crystal, symmetry, theory, remark, result, observed
TiF₂, P4₂/mnm, a test of r2SCAN+U's magnetic order (no splitting calculated), -, mean altermagnetic spin-splitting energy calculated with the HSE06 hybrid functional 0.000 eV, -
Li2Ti6O13, C2/m, r2SCAN, -, V/N 12.4 Å³ per atom, volume 12.32 Å³/atom (diffraction)
WNiSr₂O₆, I4/m, HSE06, -, calculated smallest direct gap 4.29 eV, "band gap 3.17 eV (powder, diffuse reflectance)"
SnRbF₃, R3̄, r2SCAN+rVV10, -, calculated bandgap 3.99 eV, -
a-type CuKF₃, I4/mcm, PBE, -, ΔH_f -2.09 eV/atom, -
MnTcF6, P2/c, r2SCAN, -, ρ 4.11 g/cm³; E_hull (compound itself excluded from the hull) 53 meV atom⁻¹; atomisation energy per atom 4.46 eV/atom, -
PbSbF₉, C2/c, r2SCAN, -, V/N 16.0 Å³ per atom, -
K2MnS2, P42/mcm, r2SCAN, -, ΔH_f -1.29 eV/atom, -
melilite-type MgBa₂Ge₂O₇, -, r2SCANh, -, calculated smallest direct gap 5.45 eV; ρ 4.75 g/cm³; E_hull (compound itself excluded from the hull) -17 meV atom⁻¹, -
Ag3BaTa3O10, Fmm2, PBE, -, ρ 7.88 g/cm³; E_hull (compound itself excluded from the hull) 52 meV atom⁻¹; atomisation energy per atom 5.98 eV/atom, -
Cs₂GeI₂Br₂, I4/mmm, r2SCAN+rVV10, -, total magnetic moment per atom 0.00 μB/atom, -
spinel Cr₂MgO₄, -, r2SCAN+U, -, calculated smallest direct gap 3.25 eV, Cr2MgO4 (Fd-3m): band gap 2.98 eV (nanostructure)
Sr2NiRhO6, P1, r2SCAN, -, calculated bandgap 0.29 eV, -
anti-CdCl2-type Cs₂O, R3̄m, evGW0, -, calculated bandgap 2.56 eV, "band gap 2.1 eV (n-type, approximate)"
Rh₃CeB₂, P6/mmm, r2SCAN, the magnetic order is undecided, site magnetic moment (max.) 0.88 μB; magnetisation μ_0M 0.14 T; magnitude of the spin polarization at the Fermi level 5 %; energy change from FM to the most stable non-FM ordering 0.0 meV per magnetic atom, "ordered moment 0.56 μB (for Ce, polarized neutron diffraction), saturation moment per atom 0.06333 μB (4.2 K, magnetization)"
TiSe2, P-3m1, PBE, -, ΔH_f -1.12 eV/atom, -